* 1T-S2V, scandium substitutional on vanadium, 1 of 9 replaced: HSE06+D3(BJ) largest on-site spin moment 1.399 Bohr magnetons
* SrCaHfBiO6 (Cm): SevenNet-0 (machine-learned potential) highest Γ-point phonon frequency of the simulation cell 686.0 1/cm
* Ca2MgPd3Sb4 (P-4m2), scandium substitutional on calcium, 1 of 8 replaced: DFT (r2SCAN) length of lattice vector a 4.389 Å, unit-cell parameter c 11.94 Å, mean distance between the dopant and its 16 nearest neighbours 3.516 Å, lattice volume change on a per-atom basis -0.804 %
* B2Ba2CoO6 (100) surface (C2/m), 12.5-Å-thick slab: hybrid DFT (HSE06) (remark: not the ground state) net spin moment 0.3 μ_B/atom
* MoRhTaTi (110) surface (F-43m), 11.1-Å-thick slab: hybrid DFT (HSE06) work function Φ 4.6 eV
* Fe4LaO12Sr3 (Im-3m), neutral oxygen vacancy, simulation box of 40 atoms: DFT (r2SCAN) DOS within ~0.4 eV of EF 0.235 states/eV per atom, electron spin polarization in an energy window around EF -28.93 %, largest on-site spin moment 3.571 Bohr magnetons
* Ba2Ga3InMg4 (P-4m2), cadmium substitutional on magnesium (site 2 of 3), 1 of 16 replaced: hybrid DFT (HSE06) DOS within ~0.4 eV of EF 0.514 states/eV per atom
* Se6VW2 (Cm): vdW-DF-C09 DOS within ~0.4 eV of EF 0.397 states/eV per atom
* AgAu2 (001) surface (I4/mmm), 12.3-Å-thick slab: DFT-PBEsol surface energy 1.1 J/m^2
* Cl2Ti (R3m), 2D slab, 2 layers thick: HSE06+BSE lowest direct exciton binding energy 0.525 eV, spectral position of the lowest-energy bright exciton 1.130 eV
* Co2Hf3Zn3 (P31m), iron substitutional on cobalt, 1 of 6 replaced: DFT (r2SCAN) length of lattice vector a 6.780 Å, unit-cell parameter c 3.221 Å, mean distance between the dopant and its 9 nearest neighbours 2.618 Å, lattice volume change on a per-atom basis 0.006 %
* PbFI (P4/nmm), sheet, 2 layers: DFT (LDA) VBM depth below vacuum 6.6 eV
* AlGa4P3Sb2 (010) surface (Cm), 8.1-Å-thick slab: optPBE-vdW theoretical band gap Eg 1.0 eV
* Ca2YZn3, (110) film, about 8 Å thick, with Sr for the outermost Ca: rev-vdW-DF2 work function Φ 3.2 eV
* Al2Ga3N6Sc (P-4m2), neutral aluminum vacancy, simulation box of 48 atoms: DSH (remark: doubtful) theoretical widest gap in the density of states around EF 1.980 eV
* Ba2TiNbO6 (Fm-3m), neutral H interstitial, 30-atom cell: DFT (r2SCAN) DOS within ~0.4 eV of EF 0.257 states/eV per atom
* RhS5Sb3Se3 (Cm): rev-vdW-DF2 E_f -0.3 eV atom⁻¹
* L12 FeNi3, rhodium substitutional on iron, 1 of 8 replaced: DFT (r2SCAN) length of lattice vector a 3.524 Å, mean distance between the dopant and its 12 nearest neighbours 2.516 Å, lattice volume change on a per-atom basis 0.900 %
* BiFeO4 (Cmmm): DFT (LDA) DOS within ~0.4 eV of EF 0.510 states/eV per atom, electron spin polarization in an energy window around EF -22.29 %, largest on-site spin moment 3.460 Bohr magnetons
* GaSi2Y2 (P4/mbm), tin substitutional on gallium, 1 of 6 replaced: DFT-PBEsol DOS within ~0.4 eV of EF 0.375 states/eV per atom
* CNbTi2 (010) surface (C2/m), 10.6-Å-thick slab: hybrid DFT (HSE06) work function Φ 3.2 eV
* AlNiYb (10-10) surface (P-62m), 17.1-Å-thick slab: DFT-PBEsol surface energy 1.4 J/m^2
* As2GaPd7 (100) surface (I4/mmm), 7.9-Å-thick slab: DFT-PBEsol surface energy 1.2 J/m^2
* BiInSn, thin (100)-oriented layer, thickness ≈ 9 Å, Au substituted for the outermost In: GAM work function Φ 4.0 eV
* PSb3Te4Y8 (R-3m), neutral yttrium vacancy (next to 1 P, 2 Sb and 3 Te), 32-atom supercell, referenced to the pure elements: DFT (r2SCAN) defect formation enthalpy ΔHf 2.0 eV
* MgS3Zn2 (Cmc2_1): DFT-PBEsol arithmetic mean of the Voigt and Reuss shear moduli 26.37 GPa, polycrystalline Young's modulus (Hill) 70.43 GPa, Poisson's ratio (Hill) 0.336, longitudinal sound speed in the polycrystalline material 5.578 km s⁻¹, transverse wave speed cT in a polycrystalline solid 2.775 km s⁻¹, ΘD (elastic) 339.8 K
* AlCoTi (001) surface (Cmcm), 4.0-Å-thick slab: DFT-PBEsol surface energy 2.2 J/m^2
* RhRu3 (P-6m2): PBEsol+DMFT largest paramagnetic-state d-shell local moment at long times 0.107 Bohr magnetons, largest instantaneous d-shell magnetic moment 1.613 Bohr magnetons
* ordered Si0.5Ge0.125Sn0.375 (Pmm2), cobalt substitutional on silicon (site 3 of 3), 1 of 16 replaced: optPBE-vdW DOS within ~0.4 eV of EF 0.189 states/eV per atom
* Ti5In2Sn (I4/mmm): DFT (LDA) theoretical band gap Eg 0.0 eV
* O4Sn3 (P2_1/c), tantalum substitutional on tin (3-fold site), 1 of 12 replaced: hybrid DFT (HSE06) (remark: doubtful) theoretical widest gap in the density of states around EF 1.272 eV; vs experimental value: O4Sn3 (P21/c): band gap = 2.61 eV (nanostructure, diffuse reflectance)
* AlCoLa2O6 (11-20) surface (R-3), 10.7-Å-thick slab: BLYP CBM depth below vacuum 4.3 eV